Computed values

| Crystal | Space group | Method | r2SCAN-calculated ε_inf | measured |
|---|---|---|---|---|
| barium thorium oxide (BaThO₃) | Imma, #74 | DFT (r2SCAN) | 4.00 | - |
| W3O4Cl8 | P1 | DFT (r2SCAN) | 4.80 | - |
| tetragonal BiOBr | P4/nmm, #129 | DFT (r2SCAN) | 6.04 | - |
| chalcopyrite CdSiAs₂ | - | DFT (r2SCAN) | 11.20 | electronic permittivity = 11.6 (in the basal plane) |
| NaNO₃ | P-1, #2 | DFT (r2SCAN) | 2.13 | - |
| cesium rubidium aluminum bromide (Cs₂RbAlBr₆) | Fm-3m, #225 | DFT (r2SCAN) | 2.85 | - |
| cesium bismuth bromide (Cs₄BiBr₃) | C2/m, #12 | DFT (r2SCAN) | 4.06 | - |
| thallium gold telluride (TlAuTe₃) | C2/c, #15 | DFT (r2SCAN) | 18.54 | - |
| CsCl-type CsBr | Pm-3m | DFT (r2SCAN) | 2.95 | electronic permittivity = 2.78 (square of refractive index) |
| strontium indium tantalum oxide (Sr₂InTaO₆) | P2₁/c, #14 | DFT (r2SCAN) | 4.12 | - |
| sodium lithium aluminum telluride (NaLiAl₂Te₄) | I-4, #82 | DFT (r2SCAN) | 5.33 | - |
| LiBO₂ | P4₁2₁2, #92 | DFT (r2SCAN) | 2.79 | - |
| sodium zirconium fluoride (Na₂ZrF₆) | P-31m, #162 | DFT (r2SCAN) | 2.03 | - |
| Tl2Cu2HfTe4 | C222 | DFT (r2SCAN) | 10.18 | - |
| SrHCl | P4/nmm, #129 | DFT (r2SCAN) | 3.36 | - |
| RbAs | P212121 | DFT (r2SCAN) | 6.43 | - |
| cesium calcium chloride (Cs₃Ca₂Cl₇) | I4/mmm, #139 | DFT (r2SCAN) | 2.53 | - |
| AlPO₄ | I-4, #82 | DFT (r2SCAN) | 2.09 | AlPO4 (P3221): electronic permittivity = 2.35 (along c, optical value quoted from Weber's handbook) |
| BeCN₂ | I-4m2, #119 | DFT (r2SCAN) | 3.48 | - |
| lithium aluminum fluoride (Li₃AlF₆) | R3, #146 | DFT (r2SCAN) | 1.94 | - |
| calcium yttrium telluride (Ca₂Y₂Te₅) | R-3m, #166 | DFT (r2SCAN) | 6.91 | - |
| lithium bismuth oxide (Li₃BiO₄) | I4/mmm, #139 | DFT (r2SCAN) | 4.77 | - |
| Hf3TiO8 | I-42m | DFT (r2SCAN) | 4.99 | - |
| K2CuAuCl6 | C2/m | DFT (r2SCAN) | 19.39 | - |